Simulation summary

| Formula | Space group | Case | Theory | Result | experimental value |
|---|---|---|---|---|---|
| orthorhombic MgCd<sub>3</sub>STe<sub>3</sub> | Amm2 | on the lattice of MgZn3STe3 | PBEsol0 | calculated minimum direct energy gap 2.375 eV | - |
| trigonal Ba<sub>3</sub>Zr<sub>2</sub>PbO<sub>9</sub> | P-3m1 | -1.5% biaxial strain in the (0001) plane | DFT-HSE06 | calculated minimum direct energy gap 4.897 eV | - |
| monoclinic C<sub>6</sub>N<sub>4</sub> | P2<sub>1</sub>/c | at 1 GPa | PBEsol+D3(BJ) | calculated minimum direct energy gap 2.027 eV | - |
| triclinic GaCl<sub>2</sub>I | P-1 | - | r²SCAN+D4 | calculated minimum direct energy gap 3.763 eV | - |
| trigonal HfPt<sub>3</sub>S<sub>8</sub> | P-3m1 | on the lattice of TiPt3S8 | HSEsol | calculated minimum direct energy gap 1.709 eV | - |
| tetragonal Mg<sub>2</sub>HgZn<sub>2</sub>S<sub>5</sub> | I-4m2 | at 1.5 GPa | HISS+SOC | calculated minimum direct energy gap 3.088 eV | - |
| tetragonal GeSi<sub>5</sub>C<sub>6</sub> | P-4m2 | - | GFN1-xTB (tight binding) | calculated minimum direct energy gap 2.150 eV | - |
| trigonal Mg<sub>5</sub>ZnS<sub>2</sub>Te<sub>4</sub> | P3m1 | - | DFT-PBEsol | calculated minimum direct energy gap 1.554 eV | - |
| monoclinic Li<sub>2</sub>GeSe<sub>3</sub> | Cc | - | DFT (LDA) | calculated minimum direct energy gap 1.693 eV | - |
| SrC2 | C2/m | - | evGW0@PBEsol | calculated minimum direct energy gap 4.711 eV | - |
| tetragonal Li<sub>2</sub>CdSnS<sub>4</sub> | I-42m | +1.5% biaxial strain in the (001) plane | RS-DDH | calculated minimum direct energy gap 3.329 eV | unstrained Li2CdSnS4 (orthorhombic, Pmn21): band gap 3.26 eV |
| tetragonal HfO<sub>2</sub> | P4<sub>2</sub>/nmc | - | SCAN | calculated minimum direct energy gap 5.271 eV | HfO2 (monoclinic, P21/c): smallest direct gap 5.61 eV (powder, 300 K, diffuse reflectance) |
| orthorhombic Li<sub>2</sub>MgCdBiSb | Pmm2 | +1.8% shear strain between [001] and [100] | DFT-HSE06 | calculated minimum direct energy gap 0.906 eV; E(ε) − E(0) 0.726 meV per atom; stress in shear 0.509 GPa | - |
| hexagonal Al<sub>5</sub>C<sub>3</sub>N | P6<sub>3</sub>mc | -1.5% biaxial strain in the (10-10) plane | DFT-PBEsol | calculated minimum direct energy gap 1.363 eV | - |
| Cs2KInBr4 | P2/m | at 3 GPa | DFT-HSE06 | calculated minimum direct energy gap 3.683 eV | - |
| tetragonal CdAs<sub>2</sub> | I4<sub>1</sub>22 | -2.25% uniaxial strain along [110] | DFT-r2SCAN | calculated minimum direct energy gap 1.132 eV | - |
| monoclinic Sn<sub>3</sub>S<sub>4</sub>Se<sub>2</sub> | C2/m | - | mBEEF | calculated minimum direct energy gap 1.518 eV | - |
| Sc6AlN7 | Immm | -0.8% biaxial strain in the (001) plane | DFT-HSE06 | calculated minimum direct energy gap 1.418 eV; E(ε) − E(0) 2.295 meV per atom; average in-plane stress (σ<sub>xx</sub> + σ<sub>yy</sub>)/2 (tensile > 0) -4.267 GPa | - |
| monoclinic BiSb<sub>3</sub>O<sub>8</sub> | C2 | +2% biaxial strain in the (001) plane | B3LYP | calculated minimum direct energy gap 4.115 eV | - |
| cubic Sr<sub>2</sub>AlVO<sub>6</sub> | Fm-3m | on the lattice of Sr2AlTaO6 | HSEsol | calculated minimum direct energy gap 2.531 eV | - |
| Na2GeN2 | I4/mmm | +0.75% biaxial strain in the (100) plane | DFT-HSE06 | calculated minimum direct energy gap 1.608 eV; E(ε) − E(0) 0.705 meV per atom; average in-plane stress (σ<sub>xx</sub> + σ<sub>yy</sub>)/2 (tensile > 0) 0.898 GPa | - |
| tetragonal Ga<sub>4</sub>CN<sub>2</sub>O | I-42m | on the lattice of Al4CN2O | SCAN | calculated minimum direct energy gap 2.504 eV | - |
| trigonal TlMgInCl<sub>6</sub> | P312 | - | B3PW91 | calculated minimum direct energy gap 5.098 eV | - |
| tetragonal FrRbK<sub>2</sub>OCl<sub>2</sub> | I4mm | - | DSH | calculated minimum direct energy gap 4.362 eV | - |